Formula	Space group	Case	Theory	Remark	Result	experimental value
Ga1 Mg1 O4 Sc1(11-20)	#160	4.9 Å film	DFT (LDA)	doubtful: it includes the strain energy of another functional's geometry	specific surface energy 1.54 J/m²	-
ordered Hg0.5Zn0.5Te(11-20)	#160	6.7 Å film	DFT (r2SCAN)	-	mean nearest-neighbour distance 2.656 angstrom; z_max − z_min of the slab's atomic positions 5.044 angstrom; shortest interatomic contact 2.597 angstrom	-
Se1 Te1 Ti1	-	sheet	DFT (PBE)	-	average DOS within approximately ±0.4 eV of the Fermi level 0.434 states/eV per atom	-
ordered In0.5Ga0.5P(11-20)	#156	4.0 Å film	DFT (PBE)	-	mean nearest-neighbour distance 2.365 angstrom; z_max − z_min of the slab's atomic positions 2.636 angstrom; shortest interatomic contact 2.315 angstrom	-
BiSb	P2/c	(001) surface, 6.4 Å film	DFT (PBE)	-	E_vac − E_CBM 3.56 eV	-
rock-salt ScBi	Fm-3m	(001) surface, 8.9 Å film	MS2	-	average DOS within approximately ±0.2 eV of the Fermi level 0.177 states/eV per atom	-
W3MoS6Se2	Cm	sheet, 2 layers	PBE+D3(BJ)	-	hole effective mass (harmonic mean over directions) 1.063 m₀	-
Co1 H2 Ni1	#123	-	DFT (PBEsol)	-	theoretical Eg 0.00 eV	-
Al3 Ni1 Pd1(11-20)	#156	8.1 Å film	DFT (PBE)	-	theoretical Eg 0.00 eV	-
MgCd5S3Te3	Pm	-	PBE+D3(BJ)	-	E_form -0.60 eV atom⁻¹	-
Au2In3Sn	R3m	-	DFT (PBEsol)	-	average DOS within approximately ±0.4 eV of the Fermi level 0.362 states/eV per atom	-
In3 O6 Sc1	#146	-	MACE-MPA-0+D3(BJ) (machine-learned potential)	-	bulk modulus 163 GPa	-
ordered AlAs0.75Sb0.25	#156	neutral vacant Al site (site 1 of 4), 32-atom cell	DFT (PBEsol)	-	mean outward displacement of first-shell atoms from the defect site -0.164 angstrom; maximum host-atom displacement 0.177 angstrom	-
PtPb4	Ccce	-	DFT (PBEsol)	doubtful	average DOS within approximately ±0.2 eV of the Fermi level 0.485 states/eV per atom	-
Al2 Ga3 In1 Sb6	#157	-	DFT (PBEsol)	doubtful: the k-mesh, or the interpolation on it, may be too coarse	Hill-averaged shear modulus GH 23.65 GPa; VRH Young's modulus 61.30 GPa; Hill-averaged Poisson ratio 0.296; empirical Vickers hardness estimate 3.571 GPa; aggregate compressional wave velocity VP 3.974 km s⁻¹; polycrystalline transverse sound velocity 2.140 km s⁻¹	-
ordered Mg0.5Zn0.5SnO3	#146	-	DFT (PBEsol)	-	E_form -1.91 eV atom⁻¹	-
Cd4SSe3	Cm	(010) surface, 10.6 Å film	revPBE+D3(BJ)	-	theoretical Eg 1.66 eV	-
Bi2 O6 Pb1 Sn1	#146	La substituting for Bi (site 2 of 2), 1 in 8	WC	doubtful: it includes the strain energy of another functional's geometry	ΔE_sub -5.61 eV	-
Co1 Ni2 Pt3	#123	-	DFT (PBEsol)	-	average DOS within approximately ±0.2 eV of the Fermi level 1.352 states/eV per atom; spin polarization around the Fermi energy -48.72 %; Hill-averaged shear modulus GH 111.7 GPa; VRH Young's modulus 292.0 GPa; elastic stiffness c11 444.1 GPa; elastic stiffness c12 139.2 GPa	-
Nb1 S4 W1	#187	Cl substituting for S (next to 3 W), 1 in 16	DFT (PBE)	doubtful: it includes the strain energy of another functional's geometry	ΔE_sub 1.03 eV	-
spinel cadmium gallate	-	Si substituting for Ga, 1 in 8	DFT (PBE)	-	unit cell dimension a 8.734 angstrom; ⟨dNN⟩ (dopant site, 6-fold coordination) 1.851 angstrom; atomic volume change ΔΩ/Ω0 -0.652 %	-
Cr1 O8 V3	#65	Sc substituting for vanadium (site 2 of 2), 1 in 6	vdW-DF-cx	-	average DOS within approximately ±0.4 eV of the Fermi level 0.325 states/eV per atom; spin polarization around the Fermi energy 65.89 %; total spin moment ms of the cell 7.994 μB; highest spin magnetic moment among all atomic sites 2.175 μB	-
Ba2 O6 Sn1 Ti1	#225	neutral Sn-on-Ti antisite defect, 40-atom cell	DFT (LDA)	-	mean outward displacement of first-shell atoms from the defect site 0.057 angstrom; maximum host-atom displacement 0.057 angstrom	-
Pd1 Pt1 Si1(100)	#119	10.2 Å film	DFT (PBE)	-	mean nearest-neighbour distance 2.442 angstrom; z_max − z_min of the slab's atomic positions 8.143 angstrom; shortest interatomic contact 2.414 angstrom	-
InGa3Se4	P3m1	Bi substituting for Se (site 3 of 4), 1 in 16	PBE+D3(BJ)	-	ΔE_sub 2.03 eV	-
C5 Si3 Ti2	#156	neutral vacant C site (site 2 of 5), 30-atom cell	DFT (r2SCAN)	-	mean outward displacement of first-shell atoms from the defect site -0.012 angstrom; maximum host-atom displacement 0.201 angstrom	-
As6 Ga1 In5(010)	#8	19.4 Å film	DFT (PBE)	-	mean nearest-neighbour distance 2.600 angstrom; z_max − z_min of the slab's atomic positions 17.98 angstrom; shortest interatomic contact 2.502 angstrom	-
MnP-type cobalt arsenide	-	-	r²SCAN+rVV10	-	average DOS within approximately ±0.4 eV of the Fermi level 0.440 states/eV per atom; highest spin magnetic moment among all atomic sites 0.372 μB	-
ordered Mg0.5Zn0.5O(110)	#123	8.6 Å film	hybrid DFT (HSE06)	-	theoretical direct band gap 4.046 eV	Mg0.5Zn0.5O (alloy, P63mc): band gap = 4.5 eV (film)
3R-molybdenum disulphide	-	sheet, 2 layers	DFT (PBEsol)	doubtful	ionization potential (IP) 5.42 eV	MoS2 (2H monolayer, P63/mmc): ionisation energy = 6.02 eV (monolayer, UPS)
La4 N2 S3	#58	-	r²SCAN+D3(BJ)	-	theoretical direct band gap 1.942 eV	-
C1 N1 Nb2(010)	#59	4.4 Å film	DFT (PBE)	doubtful	average DOS within approximately ±0.2 eV of the Fermi level 0.673 states/eV per atom	-